First-principles data

[PBE0] spinel-type potassium tetracyanozincate: volume = 23 Å³ per atom [expt.: volume 22.41 Å³/atom (diffraction)]
[r2SCANh] FeB-type thorium monosilicide: volume = 24 Å³ per atom [expt.: volume 24.08 Å³/atom (diffraction)]
[DFT-r2SCAN] chalcopyrite copper gallium telluride: volume = 27 Å³ per atom
[revTPSS] fluorite-type cobalt disilicide: volume = 12 Å³ per atom [expt.: volume 12.87 Å³/atom (diffraction)]
[BLYP] demicheleite-(Br) (bismuth sulfobromide) (remark: it relaxed far from the starting structure): volume = 42 Å³ per atom [expt.: volume 26.00 Å³/atom (diffraction)]
[DFT-r2SCAN] CsBa2SnS4Cl (P21/c): volume = 32 Å³ per atom [expt.: volume 30.44 Å³/atom (153 K, diffraction)]
[optB88-vdW] LiSAF (LiSAF): volume = 13 Å³ per atom
[DFT (LDA)] barium zinc tungstate (Fm-3m): volume = 13 Å³ per atom [expt.: volume 13.37 Å³/atom (diffraction)]